| Crystal | Symmetry | System | Functional | Result | experiment |
|---|---|---|---|---|---|
| Sn3ZnO4 (tin zinc oxide) | Pmm2 | -2.25% biaxial strain in the (001) plane, other dimensions held | MACE-MPA-0+D3(BJ) (machine-learned potential) | energy difference ΔE with respect to the unstrained lattice 9.363 meV atom⁻¹; half-trace of the in-plane stress tensor (compression negative) -3.809 GPa | - |
| LiGaS2 | Pmn21 | - | PBEsol | mean atomic volume 20.3 Å³ per atom | LiGaS2 (Pna21): volume 19.90 Å³/atom (diffraction) |
| WMo3S3Te5 | Cm | - | r2SCAN+rVV10 | orientationally averaged effective hole mass (harmonic average) 1.906 mₑ | - |
| Sc4AlN5 (scandium aluminum nitride) | Immm | +4.5% biaxial strain in the (001) plane, other dimensions held | HSE03 | computed direct band gap 1.749 eV | - |